DFT results

In the lab, CrNaSi2O6 (C2/c) shows a volume of 10.46 Å³/atom (diffraction). When kosmochlor (CrNaSi2O6) is calculated with rev-vdW-DF2, the average volume per atom is 10.6 Å3/atom.